Computed values

Crystal & Symmetry & System & Theory & Remark & Result \\
\hline
Lu$_{17}$Al$_6$TaO$_{36}$ (lutetium aluminum tantalum oxide) & P1, No. 1 & - & DFT-r2SCAN & - & density 8.77 g/cm³; energy above competing phases 74 meV/atom; cohesive energy 7.04 eV/atom \\
Sr16V7MoO32 & P-1 & - & r²SCAN+U & - & shear modulus 78 GPa; Young's modulus 196 GPa \\
La$_2$Si$_3$O$_9$ & P-1, No. 2 & - & an estimate of Ce³⁺'s light (r²SCAN+U ΔSCF and a learned potential's force constants, scaled to measurement) & - & estimated energy of Ce³⁺'s 5d-4f emission 3.14 eV \\
orthorhombic dicalcium stannide & - & - & DFT-r2SCAN & - & volume 31.9 Å³ per atom \\
Ba$_3$Lu$_2$O$_6$ (barium lutetium oxide) & I4/mmm, No. 139 & - & DFT-r2SCAN & - & density 7.20 g/cm³; energy above competing phases 16 meV/atom; cohesive energy 6.16 eV/atom \\
Nb2Mo2AlC3 & P63/mmc & interstitial P & DFT-r2SCAN & for that concentration alone, with the framework broken & binding energy of one added P atom 0.50 eV \\
6H-perovskite Ba$_3$InRu$_2$O$_9$ & - & - & DFT-r2SCAN & - & largest atomic moment 1.37 μB; magnetisation 0.00 T; lead of parallel spins over the best other order -10 meV per magnetic atom \\
full-Heusler Co$_2$TiSi & - & (211)-oriented surface & DFT-r2SCAN & - & work function 3.88 eV \\
GaTiTaO6 & P42nm & - & DD-r²SCANH with spin-orbit coupling & - & excess of the least direct gap over the band gap by DD-r2SCANH 0.00 eV \\
Rb3GdBr6 & C2 & (100) surface & r²SCAN+rVV10 & perhaps lowered by a distortion & surface energy 0.21 J/m² \\
Li-Cu-Ga compound Li$_2$CuGa$_2$ & R-3m, No. 166 & (01-12)-oriented surface & the study of adsorption in the RPA (on RPBE's orbitals and structures) & - & energy of CO on one atom less that at its best other site, in the RPA -0.08 eV \\
Ga$_{18}$O$_{18}$(AsO$_4$)$_5$(PO$_4$) & P1, No. 1 & - & r²SCANh & - & formation energy -1.92 eV per atom \\